Computed values

Ti₂InC MAX phase, Cd_In, 1 out of 8 by r²SCAN -> a-axis length 3.126 Å, c lattice constant 14.19 Å, average distance from the dopant site to its 12 nearest neighbors 3.080 Å, relative change in volume per atom -0.017 %
Ca2Y2CAs2 [P-6m2] by r²SCAN -> a-axis length 4.209 Å, c lattice constant 11.83 Å
CoPtSi2 [Pmc21], Cu substituting for Co, 1 in 8 by PBE -> a-axis length 3.420 Å, b-axis length 5.937 Å, c lattice constant 5.350 Å, average distance from the dopant site to its 10 nearest neighbors 2.566 Å, relative change in volume per atom 0.752 %
nitratine (NaNO3) [R-3c], Zn substituting for Na, 1 in 8 by r²SCAN -> a-axis length 4.985 Å, c lattice constant 16.28 Å, average distance from the dopant site to its 6 nearest neighbors 2.135 Å, relative change in volume per atom -2.982 %
Be3 O4 Sr1 [P6̄2c], Ba_Sr, 1 out of 6 by PBE -> a-axis length 4.637 Å, c lattice constant 9.050 Å, average distance from the dopant site to its 17 nearest neighbors 2.929 Å, relative change in volume per atom 1.049 %
Cu4 Mg1 Sn1 [F4̄3m], Li_Mg, 1 out of 4 by PBE -> a-axis length 7.073 Å, average distance from the dopant site to its 16 nearest neighbors 2.951 Å, relative change in volume per atom -0.662 %
ordered W₀.₇₅Mo₀.₂₅Si₂ [P2/m], In_Si (site 1 of 4), In doping level: 12.5% by PBEsol -> a-axis length 4.627 Å, b-axis length 4.561 Å, c lattice constant 8.003 Å, average distance from the dopant site to its 10 nearest neighbors 2.721 Å, relative change in volume per atom 5.502 %
face-centered cubic Co by PBE -> a-axis length 3.523 Å, ρ 8.954 g/cm³, average nearest-neighbor distance ⟨dNN⟩ 2.491 Å, separation of the closest pair of atoms 2.491 Å [lab value: a = 3.544 Å (β, fcc, 298 K), density 8.8 g/cm³ (fcc, 298 K)]
Al2 Ga9 In1 N12 [Cm] by PBEsol -> a-axis length 11.78 Å, b-axis length 9.599 Å, c lattice constant 5.533 Å
SbSI [Pnma], Se substituting for I, 1 in 8 by PBE+D3(BJ) -> a-axis length 8.403 Å, b-axis length 4.034 Å, c lattice constant 10.02 Å, average distance from the dopant site to its 2 nearest neighbors 2.776 Å, relative change in volume per atom -1.804 %
N3 Ti1 Zr2 [P2/m], Hf_Zr (site 3 of 3), 1 out of 8 by PBE -> a-axis length 5.506 Å, b-axis length 3.183 Å, c lattice constant 7.774 Å, average distance from the dopant site to its 6 nearest neighbors 2.264 Å, relative change in volume per atom -0.230 %
ordered Ga₀.₂₅Al₀.₇₅As [P3̄m1], Cd_Al (site 2 of 2), 1 out of 12 by PBEsol -> a-axis length 3.748 Å, c lattice constant 12.18 Å, average distance from the dopant site to its 6 nearest neighbors 2.740 Å, relative change in volume per atom 1.342 %
Hf1 S1 Se1 [P3m1] by PBE+D3(BJ) -> a-axis length 3.656 Å, c lattice constant 5.925 Å, ρ 7.010 g/cm³, average nearest-neighbor distance ⟨dNN⟩ 2.579 Å, mean interlayer d-spacing 5.925 Å
Au1 O2 Y1 [P6₃/mmc], -1.5% biaxial strain in the (0001) plane by PBE -> a-axis length 3.528 Å, c lattice constant 12.24 Å
chalcopyrite CuAlS2 [I-42d] by r²SCAN -> a-axis length 5.293 Å, c lattice constant 10.46 Å, ρ 3.503 g/cm³, average nearest-neighbor distance ⟨dNN⟩ 2.272 Å, separation of the closest pair of atoms 2.261 Å [lab value: a = 5.323 Å, density 3.47 g/cm³ (chalcopyrite)]
2H-WSe2 [P63/mmc], As substituting for Se, under +4.5% of biaxial strain in the (0001) plane, 1 in 16 by PBE+D3(BJ) -> a-axis length 3.428 Å, c lattice constant 12.43 Å, average distance from the dopant site to its 3 nearest neighbors 2.577 Å, relative change in volume per atom -1.202 %